First-principles data

crystal	space group	system	functional	calculated band gap [eV]	measured
Mo1 Te2	#11	+1% biaxial strain parallel to (001)	PBE+D3(BJ)	0.0	Mo1 Te2 (P21/m): band gap = 0.01 eV (film, 1 layer, Arrhenius fit of resistance near charge neutrality)